Simulation summary

Formula; Space group; Case; expt.; Theory; Remark; Result
molybdenum(VI) oxide-II; -; -; MoO3 (α): band gap 3.0 eV (approximate, reported values vary from 2.7 to 3.2 eV); LDA; -; "computed maximum gap around the Fermi energy 1.676 eV; computed energy gap between occupied and unoccupied states 1.676 eV"
potassium hexachloromolybdate(IV) (K2MoCl6); Fm-3m; -; -; revPBE; -; "mean density of states in a window of roughly ±0.2 eV centred on EF 0.572 states/eV per atom; spin polarization near EF 100 %; largest local magnetic moment (spin contribution) 1.672 μ_B"
CuInPI; R3m; (11-20) surface, 10.3 Å film; -; GGA-PBEsol; doubtful: it includes the strain energy of another functional's geometry; surface energy 0.49 J/m^2
B2 MgY; Pm-3m; -; -; LDA; -; mean density of states in a window of roughly ±0.4 eV centred on EF 1.049 states/eV per atom
NaLi2N3C3O3; Cm; -; -; GGA-PBE; -; "average electronic part of the relative permittivity 2.339; n∞ (orientational average) 1.530"
Cd3SnS4; Cmmm; -; -; GGA-PBEsol; doubtful: the average over energy may be far from the value at the Fermi level itself, and can even change the other way; mean density of states in a window of roughly ±0.4 eV centred on EF 0.123 states/eV per atom
ordered GaAs0.4Sb0.6; R3m; (11-20)-oriented surface, 8.5 Å thick film; -; PET-OMAD-S (machine-learned potential); -; surface energy 0.51 J/m^2
orthorhombic GeS; Pnma; sheet, 4 layers; -; LDA; doubtful; electron effective mass m* 0.54 m0
SnCuO2; P4mm; two-dimensional crystal, 3 monolayers; -; rVV10; doubtful; mean density of states in a window of roughly ±0.2 eV centred on EF 0.306 states/eV per atom
PtZnAl4; -; (100) film, about 9 Å thick, with Ga for the outermost Al; -; GGA-PBE; -; mean density of states in a window of roughly ±0.2 eV centred on EF 0.352 states/eV per atom
InBP2; R3m; (11-20)-oriented surface, 7.4 Å thick film; -; LDA; -; ionization potential (IP) 5.22 eV
BiCuSeO; P4/nmm; (100) surface, 3.9 Å film; -; LDA; -; ionization potential (IP) 4.12 eV
CoSnCl6; R3; two-dimensional crystal, number of layers: 1; -; rev-vdW-DF2; -; "avg. NN distance rNN 2.420 Å; height difference Δz between the highest and lowest atoms 2.794 Å; unit-cell edge length a 6.200 Å"
ordered In0.5Ga0.5P; R-3m; (11-20)-oriented surface, 7.5 Å thick film; -; LDA; doubtful: it includes the strain energy of another functional's geometry; surface energy 0.73 J/m^2
ordered Sn0.5Ge0.5Se; P21/m; -; -; HSE06@PBE; -; computed smallest direct gap 1.253 eV
Cd3S2Se; P3m1; (11-20) surface, 6.4 Å film; -; GGA-PBEsol; doubtful: it includes the strain energy of another functional's geometry; surface energy 0.49 J/m^2
TiV2TaSi4; Pmm2; -; -; GGA-PBEsol; -; V/N 14.1 A^3/atom
ZrTi2; P-6m2; Mo_{Zr}, 1/12 substitution; -; rev-vdW-DF2; doubtful: it includes the strain energy of another functional's geometry; substitutional energy 0.08 eV
InGaNAs; R3m; -; -; r²SCAN; doubtful; mean Fermi velocity ⟨vF⟩ 3.596 10⁵ m/s
Co3Cu; C2/m; -; -; LDA; -; "mean density of states in a window of roughly ±0.4 eV centred on EF 1.099 states/eV per atom; spin polarization near EF -47.77 %; largest local magnetic moment (spin contribution) 1.585 μ_B"
W3Te5Se; -; two-dimensional crystal; -; GGA-PBEsol; doubtful; conduction band minimum below the vacuum level 3.41 eV
Zr2GeSi3; C2; -; -; GGA-PBEsol; -; mean density of states in a window of roughly ±0.4 eV centred on EF 0.338 states/eV per atom
rock-salt sodium fluoride; -; -; optical gap 10.6 eV (lowest absorption peak); LDA; -; computed smallest direct gap 5.961 eV
MoSSe; P63mc; sheet, 1 layer; -; PBE+D3(BJ); doubtful; ionization potential (IP) 5.24 eV
ordered ScSbSe0.25S1.25Te1.5; -; two-dimensional crystal; -; GGA-PBEsol; -; "avg. NN distance rNN 2.677 Å; height difference Δz between the highest and lowest atoms 6.894 Å; unit-cell edge length a 7.838 Å; cell length b 14.05 Å; average bond length from Se to its 3 closest atoms 2.727 Å; average bond length from S to its 3 closest atoms 2.606 Å"
RuIr; P-6m2; (11-20) surface, 6.8 Å film; -; GGA-PBEsol; -; work function Φ 4.71 eV
TiIr2Al; P4/mmm; neutral Ir vacancy, 32-atom cell, from the pure elements; -; GGA-PBE; -; ΔEf 1.97 eV
perovskite potassium magnesium trifluoride; Pm-3m; V_{F}^0, 40-atom simulation cell; -; PW91; -; "computed maximum gap around the Fermi energy 5.663 eV; computed energy gap between occupied and unoccupied states 0.000 eV"
Zr3WO8; P-4m2; -; -; r²SCAN+D3(BJ); -; formation enthalpy -3.18 eV per atom
rutile-type ZrO2; P42/mnm; (001) surface, 8.1 Å film; ZrO2 (phase not stated): electron affinity 2.4 eV; HSE06@PBE; -; conduction band minimum below the vacuum level 1.42 eV
MnVN2; R-3m; (11-20)-oriented surface, 4.3 Å thick film; -; GGA-PBE; doubtful; largest local magnetic moment (spin contribution) 3.291 μ_B
FePtNi; P3m1; (11-20) surface, 6.6 Å film; -; GGA-PBEsol; -; "avg. NN distance rNN 2.429 Å; vertical distance between the film's topmost and bottommost nuclei 5.288 Å; closest atom–atom distance 2.345 Å"